{"compound": "high-temperature tetragonal niobium oxyphosphate", "system": "ε_biax = -0.8% in the (100) plane", "method": "DFT (PBEsol)", "volume per atom [Å³/atom]": 12, "experiment": "unstrained NbPO5 (P4/n): volume = 11.97 Å³/atom (298 K, diffraction)"}
{"compound": "Zn2HgSeTe2", "space_group": "Imm2", "method": "DFT (PBEsol)", "volume per atom [Å³/atom]": 28}
{"compound": "BaHBrCl", "space_group": "Pm", "system": "ε_biax = +0.5% in the (001) plane", "method": "DFT (PBEsol)", "volume per atom [Å³/atom]": 26}
{"compound": "CdCaSi", "space_group": "P4/nmm", "method": "DFT (PBEsol)", "volume per atom [Å³/atom]": 22}